Simulation summary

formula	space group	system	observed	theory	remark	atomic volume [Å3/atom]
Cd1 Mg1 O3 Zn1	P2_1, No. 4	-	-	DFT (r2SCAN)	-	13.1
alpha-AlAsO4	-	-	volume 13.68 Å³/atom (diffraction)	PBE+D3(BJ)	-	13.4
zincblende MoN	-	-	MoN (P63mc): volume 10.01 Å³/atom (diffraction)	PET-OMAD-S (machine-learned potential)	-	12.2
stannite Cu2HgGeS4	I-42m	+1.5% uniaxial strain along [110]	unstrained Cu2HgGeS4 (I-42m): volume 19.84 Å³/atom (diffraction)	DFT (r2SCAN)	-	20.0
Co1 Fe8 Mn3	R32, No. 155	-0.75% uniaxial strain along [1-100]	-	PET-OMat-S (machine-learned potential)	-	10.2
rocksalt VC	Fm-3m, No. 225	-	volume 9.14 Å³/atom (diffraction)	DFT-PBEsol	-	8.7
Zr3AlC2 MAX phase	P6_3/mmc, No. 194	-	-	DFT (r2SCAN)	-	16.0
O4 Ta1 V1	P-4m2, No. 115	-	-	PET-OMat-S (machine-learned potential)	-	10.3
CdSnPbBr6	P312	at 8 GPa	-	DFT (r2SCAN)	-	28.1
rocksalt InN	Fm-3m, No. 225	-	InN (P63mc): volume 15.39 Å³/atom (diffraction)	SevenNet-l3i5 (machine-learned potential)	-	13.1
InGaSe2	P-6m2	-	-	PBE+D3	-	27.8
As1 Mg1 Na1	P4/nmm, No. 129	at 2 GPa	As1 Mg1 Na1 (P4/nmm) at ambient pressure: volume 23.26 Å³/atom (diffraction)	DFT-PBEsol	-	21.6
C2 Si1 W1	Pm, No. 6	-	-	DFT (r2SCAN)	-	11.7
ZrTiSe4	I-4m2	+4.5% biaxial strain in the (001) plane	unstrained ZrTiSe4 (P2/m): volume 23.13 Å³/atom (diffraction)	DFT (LDA)	-	24.0
Co1 Cs3 F6	Fm-3m, No. 225	-	-	DFT-PBE	not the ground state	22.0
hcp Nb	P6_3/mmc, No. 194	-	Nb (Im-3m): volume 18.56 Å³/atom (diffraction)	RPBE	-	19.1
Mg1 Pb2 S2 Se1	P-3m1, No. 164	+1% biaxial strain in the (0001) plane	-	SevenNet-l3i5 (machine-learned potential)	-	25.1
CaTiO3	Amm2	-	CaTiO3 (Pnma): volume 11.18 Å³/atom (diffraction)	DFT (r2SCAN)	-	11.6
C2 Te1 Zn5	P-62m, No. 189	-3% biaxial strain in the (0001) plane	-	BLYP+D3	-	16.0
Ge1 Si1 Ta1	P3_212, No. 153	-	-	DFT (r2SCAN)	-	15.2
VSnS2Se2	P3m1	+2% biaxial strain in the (0001) plane	-	PBE+D3(BJ)	-	21.8
Ge2 Mg1 N4 Sn1	Cm, No. 8	-	-	PET-MAD-S 1.6 (machine-learned potential)	-	13.3
Hf1 N3 W1 Zr1	P3m1, No. 156	-	-	MACE-MPA-0 (machine-learned potential)	-	11.5
O2 Pb1 S1 Sn1	P4/mmm, No. 123	at 3 GPa	-	PET-OMat-S (machine-learned potential)	-	17.1
Se1 Te1 W1	P6_3mc, No. 186	-1.5% biaxial strain in the (0001) plane	-	r2SCAN+D3(BJ)	-	22.3
Cu1 Ge1 N4 Sc2	P-6m2, No. 187	-	-	DFT-PBEsol	-	12.0
velikite (Cu2HgSnS4)	-	-	-	DFT (LDA)	-	20.3
Cu1 O1	P4_2/mmc, No. 131	-2% uniaxial strain along [110]	unstrained Cu1 O1 (C2/c): volume 10.13 Å³/atom (diffraction)	AM05	-	10.8
1T-SnS2	-	-	-	PBE+rVV10L	-	23.7
L12 YIn3	-	-	volume 24.33 Å³/atom (diffraction)	PET-MAD-S 1.6 (machine-learned potential)	-	24.5
PbGe2SiTe5	Cm	-	-	MACE-MPA-0 (machine-learned potential)	-	31.3
RhPtO4	Cmmm	-	-	DFT-PBEsol	-	10.5